Within r2SCAN+rVV10, Br6Ni2Pd in P-3m1 is found to have a cell volume per atom of 23.9 A^3/atom.
Measurements on MgO (Fm-3m) find a volume of 9.28 Å³/atom (77 K, diffraction). Within r2SCAN+U, MgO in F-43m is found to have a cell volume per atom of 11.9 A^3/atom.
KO8S2Sc in P-3 was studied in r²SCAN, where its cell volume per atom equals 14.3 A^3/atom.
Within HSE, F6PbRb2Zn in Fm-3m is found to have a cell volume per atom of 17.8 A^3/atom.
Within r2SCAN+U, O6Sr2TcV in I4/m is found to have a cell volume per atom of 11.9 A^3/atom.
When KBrO3 (R3m) is measured, the volume is 16.95 Å³/atom (diffraction). Within r²SCAN, KBrO3 in R3m is found to have a cell volume per atom of 16.9 A^3/atom.
As measured, HfO2 (P21/c) has a volume of 11.53 Å³/atom (diffraction). HfO2 in C2/m was studied in r²SCAN, where its cell volume per atom equals 17.3 A^3/atom.
Within GGA-PBE, B6LiTa2 in P6/mmm is found to have a cell volume per atom of 8.9 A^3/atom.